formula; space group; case; observed; theory; remark; result
BeV2O6; I4/mmm; -; -; PBEsol; -; formation energy -2.44 eV atom⁻¹
YNb4N5; R-3m; -; -; HSE06; -; calculated electronic band gap 0.00 eV
hexagonal F6K2Si; -; -; F6K2Si (Fm-3m): optical gap 9.6 eV (powder, 7.3 K, exciton peak in synchrotron VUV luminescence excitation spectrum); HSE06; -; calculated direct band gap 9.97 eV
MnFeCoP; F-43m; -; -; r2SCAN; -; "density ρ 7.85 g/cc; decomposition energy (negative if stable) 262 meV/atom; crystal binding energy relative to isolated atoms 4.24 eV atom⁻¹; density of states at the Fermi level 0.35 per eV per atom"
TbTe4Tl; P4/nbm, No. 125; -; -; r2SCAN; -; "density ρ 7.14 g/cc; decomposition energy (negative if stable) 10 meV/atom"
AlF5Sr; C2/c, No. 15; -; -; r2SCAN; -; calculated electronic band gap 7.89 eV
EuO4Ta; P2/c, No. 13; -; -; PBEsol; -; PBEsol band gap excluding f states (at the Hubbard-I valence) 4.0 eV
PtSiTa4; P4/nbm, No. 125; -; -; PBE; -; formation energy -0.52 eV atom⁻¹
MoN2Ti; P63/mmc, No. 194; no spin; -; r2SCAN; -; bulk modulus B0 328 GPa
U3Ni3Sb4; I-43d; -; -; r2SCAN+rVV10; -; net magnetization 0.00 μB/atom
F4FeTl; P-62m, No. 189; -; -; r2SCAN+U+rVV10; -; formation energy -2.40 eV atom⁻¹
O3Y2; R-3c, No. 167; compare: structure; O3Y2 (Ia-3): volume 14.91 Å³/atom (diffraction), formation enthalpy -1905.3 kJ/mol (298 K); RPBE; -; "V0 (RPBE) 15.15 Å³ per atom; ΔEf (RPBE) -3.359 eV atom⁻¹"
MnO4Ra2; Imm2, No. 44; -; -; r2SCAN+rVV10; -; atomic volume 15.5 Å³ per atom
TiBrF3; P4/mmm; -; -; r2SCAN+rVV10; -; net magnetization 0.00 μB/atom
Ba3S5Ti; I4/mcm, No. 140; -; volume 27.40 Å³/atom (diffraction); r2SCAN+rVV10; -; atomic volume 27.3 Å³ per atom
Cu2MnTe2; C2/m, No. 12; -; -; r2SCAN+rVV10; -; net magnetization 0.00 μB/atom
MnI2; Pnnm; -; MnI2 (trigonal, P-3m1): ordered moment 4.6 μB (for Mn, 1.3 K); r2SCAN+U; -; "site magnetic moment (max.) 4.64 Bohr magnetons; spontaneous magnetization 0.00 T; energy advantage of parallel spin alignment over the best alternative arrangement -8 meV per magnetic atom"
Hf5Pt3; P63/mcm; -; -; r2SCAN; -; formation energy -0.92 eV atom⁻¹
Bi2O6Te; P21/c, No. 14; -; -; a fit to the RPA's screening (on r2SCAN's bands); -; inverse range of the dielectric screening 1.38 Å⁻¹
Fe4O17Rb13; P1, No. 1; -; -; r2SCAN+U; -; "density ρ 3.82 g/cc; decomposition energy (negative if stable) 31 meV/atom"
F11Ho3Na2; P1, No. 1; -; -; PBEsol; -; atomic volume 13.5 Å³ per atom
MgNdZn2; Fm-3m, No. 225; -; -; PBE; 4f moments left out; net magnetization 0.00 μB/atom
Zn2(NH3)H(BH4)2(NH2); P1; -; -; PBE; -; net magnetization 0.00 μB/atom
MgNi2Sc2; P4/mbm, No. 127; -; -; PBE; -; "density ρ 4.43 g/cc; decomposition energy (negative if stable) 4 meV/atom; crystal binding energy relative to isolated atoms 4.25 eV atom⁻¹; density of states at the Fermi level 0.89 per eV per atom"